Calculated properties

| formula | space group | case | method | remark | volume [Å³ per atom] | measured |
|---|---|---|---|---|---|---|
| V2Al | I4/mmm | - | HSEsol | - | 13.6 | - |
| CrRh6Sn | P4/mmm | - | r2SCAN | - | 14.5 | - |
| In2Ga5PBi6 | R3m | - | PET-OMAD-S (machine-learned potential) | - | 31.6 | - |
| InB6As7 | R3 | - | SCAN | - | 15.2 | - |
| C6H2Cl2O4 | P21/c | - | r2SCAN+D3(BJ) | - | 12.1 | volume = 12.31 Å³/atom (100 K, diffraction) |
| CmPd3 | Pm-3m | +1.5% axial strain in the [110] direction | PBEsol | - | 17.2 | - |
| C4H5N3Se | P-1 | 3 GPa | PET-OMat-S+D3(BJ) (machine-learned potential) | - | 9.3 | - |
| Cu2SiSe2Te | Imm2 | - | PET-OMat-S (machine-learned potential) | - | 23.0 | - |
| TaSe5 | Cmcm | (100) in-plane biaxial strain of -0.5% | HSE06+D3(BJ) | - | 22.8 | - |
| InGa3Al2As2Sb4 | P1 | +1% axial strain in the [010] direction | HSE06 | - | 28.0 | - |
| ScCoC2 | Amm2 | - | r2SCAN | - | 10.4 | - |
| Sc3Y2Ga2N7 | R3m | +2.4% biaxial strain in the (0001) plane | PBEsol | - | 12.0 | - |
| Sc5SbS4Te5 | P3m1 | - | rev-vdW-DF2 | - | 26.3 | - |
| Sc2CuAgO4 | C2/m | 4.5 GPa | r2SCAN | - | 12.9 | - |
| Tl2RhCl2Br4 | C2/m | - | r2SCAN | - | 27.9 | - |
| Cr8Co | I4/mmm | +2.4% axial strain in the [100] direction | r2SCAN | doubtful | 11.5 | - |
| Ne | Im-3m | 1.5 GPa | HSE06+D3 | doubtful: two programs disagree under rVV10 | 15.7 | - |
| MgFePd6 | Cmmm | - | PET-OMat-S (machine-learned potential) | - | 15.1 | - |
| Ge5SSe2Te2 | R-3m | 3 GPa | r2SCAN | - | 22.3 | - |
| SrPtCl6 | R-3m | - | rVV10 | - | 25.5 | - |
| SnTeS4 | P-1 | P-1 order with 50% unlike pairs | HSE06+D3 | - | 25.0 | - |
| MgHg2S3 | Cc | -1.2% axial strain in the [010] direction | HSE06 | - | 24.7 | - |
| Sn5Se6 | R-3m | - | rev-vdW-DF2 | - | 26.9 | - |
| MoSTe | P63mc | - | r2SCAN+D3(BJ) | - | 21.1 | - |
| Ga2AlN3 | P3m1 | (0001) in-plane biaxial strain of +2% | PBEsol | - | 11.4 | - |
| CoPt2Cu2Al | Fmm2 | 6 GPa | EAM (force field) | doubtful: it relaxed to a cell whose proportions differ from the given one's by over 8% | 12.9 | - |
| Ca2CdO3 | P-3m1 | - | mBEEF | - | 14.0 | - |
| Ti3TaC3 | Cmcm | (010) in-plane biaxial strain of +1.6% | GFN1-xTB (tight binding) | - | 10.7 | - |
| K4HgP2 | R-3m | - | vdW-DF-cx | - | 34.1 | volume = 35.78 Å³/atom (diffraction) |
| Ca2MnBiO6 | C2/m | - | MACE-MPA-0 (machine-learned potential) | - | 13.1 | - |
| β1-K2UF6 | - | - | TPSSh | - | 15.7 | volume = 15.49 Å³/atom (diffraction) |
| Ru4NiCu3Al8 | Amm2 | - | PBEsol | - | 12.9 | - |